Computed values

Ge1 Sb2 Se2 Te2, two-dimensional crystal | rVV10 | CBM effective mass 0.10 mₑ
ordered Sn0.2Si0.8C in I-4m2, +5.4% shear, axes [100] and [001] | r2SCAN | CBM effective mass 0.30 mₑ
Mn1 Te1 in Fm-3m | PBEsol (remark: not the ground state) | net magnetization 2.10 Bohr magnetons per atom
Li2NbBiSe6 in R-3 | PET-OMAD-S (machine-learned potential) | heat of formation -0.51 eV per atom
Al1 Co2 Cu1 in P-6m2 | LDA | net magnetization 0.36 Bohr magnetons per atom
h-BN in P6_3/mmc | SCAN | CBM effective mass 0.53 mₑ
Zn2Cd2Se3Te in Pmm2 | PBE | Debye temperature Θ_D from the average sound velocity 207.1 K
Na1 Nb1 S2 in P6_3/mmc, -3.6% (10-10) biaxial strain | PET-MAD-S 1.6 (machine-learned potential) | atomic volume 16.9 Å³ per atom [experiment: unstrained Na1 Nb1 S2 (P63/mmc): volume 17.81 Å³/atom (diffraction)]
ordered AlP0.25As0.75 in Pmm2, (001) in-plane biaxial strain of -2.4%, no out-of-plane cell relaxation | PBE | CBM effective mass 0.35 mₑ
Al1 C1 Ta1 W1 in R3m | r2SCAN | average DOS within approximately ±0.2 eV of the Fermi level 0.703 states/eV per atom | mean Fermi velocity ⟨v_F⟩ 3.947 10⁵ m/s
θ-TaN, +2.4% (0001) biaxial strain | PBE (remark: without LO-TO splitting) | highest Γ-point phonon frequency 498 cm⁻¹
ordered GaSe0.5S0.5 in P-6m2 | rev-vdW-DF2 | lowest optical-branch frequency at the BZ center (negative for an imaginary mode) 18.62 cm⁻¹
N1 Ti1, -1% uniaxial deformation along [110] | MEAM (force field) (remark: without LO-TO splitting) | highest Γ-point phonon frequency 555 cm⁻¹
2H-ScCuO2 in P6_3/mmc, +1.2% (10-10) biaxial strain | PBEsol (remark: without LO-TO splitting) | highest Γ-point phonon frequency 714 cm⁻¹
Lu1 O4 Ta1 in P1 | HSEsol (remark: doubtful: it includes the strain energy of another functional's geometry) | configurational energy (P2/c ordering taken as zero) 81.04 meV atom⁻¹
high quartz (SiO2), +1% (11-20) biaxial strain | Vashishta (force field) | atomic volume 13.5 Å³ per atom [experiment: unstrained SiO2 (P6222): volume 13.23 Å³/atom (diffraction)]